AlB2-type titanium diboride by MS2 => bulk elastic modulus 265 GPa [experimental value: bulk modulus 246 GPa (ceramic, average over several tests, plate impact tests)]
Ta2AlC MAX phase [P63/mmc, #194] by revTPSS => bulk elastic modulus 207 GPa [experimental value: bulk modulus 251 GPa (by compression in a diamond-anvil cell)]
rocksalt europium selenide by RPBE => bulk elastic modulus 37 GPa [experimental value: bulk modulus 48 GPa (cubic)]
Cs2HgCl4 [Pnma] by vdW-DF-cx, Reuss's bound, as under hydrostatic pressure => bulk elastic modulus 10 GPa
lead germanate (Pb5Ge3O11) [P3, #143] by GGA-PBEsol => bulk elastic modulus 37 GPa [experimental value: bulk modulus 39.51 GPa (trigonal, single crystal, 298 K, Hill average of single-crystal constants, adiabatic, ultrasonic pulse)]
ZnTe [F-43m] by AM05 => bulk elastic modulus 47 GPa [experimental value: bulk modulus 51 GPa (cubic ZnS type, mean cation polyhedral modulus, equals crystal's by symmetry)]
BeTe [F-43m] by LDA => bulk elastic modulus 64 GPa [experimental value: bulk modulus 66.8 GPa (zinc blende (B3), powder, 300 K)]
chalcopyrite zinc tin phosphide by OFR2 => bulk elastic modulus 72 GPa [experimental value: bulk modulus 69.4 GPa (chalcopyrite, 298 K)]
rocksalt lead telluride by PET-OMAD, Reuss's bound at 300 K, on a structure that the potential relaxed and DFT didn't => bulk elastic modulus 38 GPa [experimental value: bulk modulus 41.1 GPa (NaCl type, single crystal, 298 K, ultrasonic)]
BaFeSi4O10 [P4/ncc, #130] by RPBE => bulk elastic modulus 74 GPa [experimental value: bulk modulus 62 GPa (gillespite I (tetragonal), single crystal, isothermal, static compression)]
α-quartz-type GaAsO4 [P3121] by optB88-vdW, Reuss's bound, as under hydrostatic pressure => bulk elastic modulus 37 GPa
lanthanum zirconate (La2Zr2O7) [Fd-3m, #227] by GGA-PBE => bulk elastic modulus 157 GPa [experimental value: bulk modulus 168 GPa (powder, synchrotron XRD in a diamond anvil cell)]